InVGe2 (R3m); revPBE; average DOS within approximately ±0.2 eV of the Fermi level: 0.556 states/eV per atom; mean magnitude of the group velocity on the Fermi surface: 3.737 10⁵ m/s
beta-TaNO, -2.4% [001] uniaxial strain; CHGNet 0.3.0 (machine-learned potential) (remark: without LO-TO splitting); maximum zone-center phonon frequency (no LO-TO splitting): 704 1/cm [lab value: unstrained TaNO (P21/c): highest zone-centre phonon 835 cm⁻¹ (powder, Raman at ambient conditions)]
HfLaKO$_{4}$ (P4/nmm, tetragonal); DFT-PBEsol; bulk modulus: 94 GPa
C-type Lu$_{2}$Si$_{2}$O$_{7}$; DFT-r2SCAN; m$_{e}$*: 0.48 m0
Ta$_{2}$O$_{5}$ (Cmmm, orthorhombic); DFT-PBE; enthalpy of formation: -2.9 eV per atom [lab value: Ta2O5 (phase not stated): formation enthalpy -2050 kJ/mol (298 K)]
AlBN$_{2}$ (Pmm2, orthorhombic), at 1.5 gigapascals; r²SCAN+D3(BJ) (remark: doubtful); directionally averaged hole effective mass (harmonic mean): 1.106 m0
bromellite (BeO), (0001) plane strained biaxially by +1%; Tersoff (force field); cell volume per atom: 8 A^3/atom [lab value: unstrained BeO (P63mc): volume 6.90 Å³/atom (diffraction)]
Ni5CuSe6 (R-3); MACE-MPA-0 (machine-learned potential); G$_{Hill}$: 19.76 GPa; VRH-averaged elastic modulus E: 55.77 GPa; C$_{11}$: 133.8 GPa; C$_{12}$: 99.16 GPa; C$_{13}$: 79.85 GPa; C$_{33}$: 157.0 GPa
Ga3AlAs3Sb (Cm), +5.4% shear strain between [010] and [100]; MACE-MPA-0 (machine-learned potential); elastic strain energy: 4.888 meV per atom; tangential stress: 1.179 GPa
PbSnCaCl$_{6}$ (P312, trigonal), (0001)-plane biaxial strain: +2.4%, cell clamped out of plane; DFT-PBEsol; mean nearest-neighbor separation: 2.813 angstrom; shortest center-to-vertex distance in the Ca coordination polyhedron: 2.793 angstrom; d$_{max}$ from Ca to its first coordination shell: 2.793 angstrom
theta-Al$_{2}$O$_{3}$ (C2/m, monoclinic), +2% [001] uniaxial strain; rigid-ion Morse (force field); elastic strain energy: 1.978 meV per atom; uniaxial stress σ (positive in tension): 3.355 GPa
Cu$_{2}$RbKF$_{6}$ (Fm-3m, cubic); PET-OMat-S (machine-learned potential) (remark: without LO-TO splitting); maximum zone-center phonon frequency (no LO-TO splitting): 367 1/cm
Ni$_{2}$CrP$_{2}$O$_{8}$ (P2$_{1}$/c, monoclinic); PBE+U; lattice parameter a: 4.864 angstrom; lattice constant b: 9.589 angstrom; length of lattice vector c: 8.020 angstrom; conventional unit cell angle β: 126.3 °
ordered InP$_{0.5}$Sb$_{0.5}$ (P4/mmm, tetragonal); DFT-PBE; average DOS within approximately ±0.2 eV of the Fermi level: 0.616 states/eV per atom; mean magnitude of the group velocity on the Fermi surface: 7.151 10⁵ m/s
KYO$_{2}$ (P6$_{3}$/mmc, hexagonal), at 1.5 gigapascals; SCAN; cell volume per atom: 18 A^3/atom
AlPS4 (I-4); PET-OMAD-S (machine-learned potential); G$_{Hill}$: 15.65 GPa; VRH-averaged elastic modulus E: 38.55 GPa; C$_{11}$: 43.95 GPa; C$_{12}$: 2.16 GPa; C$_{13}$: 22.93 GPa; C$_{33}$: 39.03 GPa
zinc-blende InP, (001) plane strained biaxially by +2%; DFT-PBEsol; cell volume per atom: 26 A^3/atom [lab value: unstrained InP (F-43m): volume 25.03 Å³/atom (diffraction)]
MgLuIn3Al3 (P-4m2); PET-OMat-S (machine-learned potential) (remark: without LO-TO splitting); maximum zone-center phonon frequency (no LO-TO splitting): 226 1/cm
NiAuPtFe (Pmmm, orthorhombic); WC; average DOS within approximately ±0.4 eV of the Fermi level: 0.969 states/eV per atom; maximum atom-resolved spin moment: 3.131 Bohr magnetons
LaSbTe$_{4}$ (P-6m2, hexagonal); PBE+D3(BJ); average DOS within approximately ±0.2 eV of the Fermi level: 0.626 states/eV per atom
cubic HfO2 (Fm-3m); DFT (LDA) (remark: doubtful: it includes the strain energy of another functional's geometry); total energy with respect to the Pca21 structure: 36.21 meV per atom
W$_{3}$Ta$_{3}$N$_{4}$ (P4mm, tetragonal); DFT-PBEsol; cell volume per atom: 11 A^3/atom
GeSiN$_{2}$O (Cc, monoclinic), (010)-plane biaxial strain: +3%, cell clamped out of plane; DFT-PBEsol; directionally averaged hole effective mass (harmonic mean): 2.886 m0; half-trace of the in-plane stress tensor (compression negative): 8.534 GPa
Nb$_{2}$ZrC$_{3}$ (P-3m1, trigonal); SevenNet-0 (machine-learned potential); enthalpy of formation: -0.7 eV per atom
ordered GaSe$_{0.625}$S$_{0.375}$ (P3m1, trigonal); r²SCAN+D3(BJ); lattice parameter a: 3.689 angstrom; length of lattice vector c: 31.80 angstrom; density: 4.647 g/cm³; mean nearest-neighbor separation: 2.405 angstrom; shortest center-to-vertex distance in the Se coordination polyhedron: 2.436 angstrom; d$_{max}$ from Se to its first coordination shell: 2.437 angstrom
Ni$_{2}$Pt$_{2}$GeSi$_{3}$ (Pm, monoclinic); DFT-PBEsol; enthalpy of formation: -0.6 eV per atom
zinc-blende AlAs (F-43m, cubic), +1.5% [111] uniaxial strain; GW (G0W0 from PBE); theoretical bandgap: 2.0 eV [lab value: unstrained AlAs (cubic, F-43m): band gap 2.16 eV (indirect)]
Sn$_{2}$AuCu$_{3}$Ag$_{2}$ (Pm, monoclinic), (001)-plane biaxial strain: +1%, cell clamped out of plane; DFT-PBE; average DOS within approximately ±0.2 eV of the Fermi level: 0.294 states/eV per atom; elastic strain energy: 2.459 meV per atom; half-trace of the in-plane stress tensor (compression negative): 2.185 GPa
VTiK$_{6}$O$_{7}$ (Pc, monoclinic); DFT-r2SCAN; maximum atom-resolved spin moment: 0.890 Bohr magnetons
Fe2CoNi (P4/mmm), -2.25% biaxial strain in the (001) plane; DFT (LDA); magnetization M: 2.0 μ_B/atom
wurtzite ZnSe (P6$_{3}$mc, hexagonal), (0001) plane strained biaxially by -0.75%; DFT-PBEsol (remark: without LO-TO splitting); maximum zone-center phonon frequency (no LO-TO splitting): 215 1/cm [lab value: unstrained ZnSe (zinc blende, F-43m): highest zone-centre phonon 205 cm⁻¹ (powder, 300 K, Raman scattering)]
ordered Zr$_{0.5}$Ti$_{0.5}$N (P4/mmm, tetragonal); DFT-PBEsol; average DOS within approximately ±0.2 eV of the Fermi level: 0.428 states/eV per atom; mean magnitude of the group velocity on the Fermi surface: 7.103 10⁵ m/s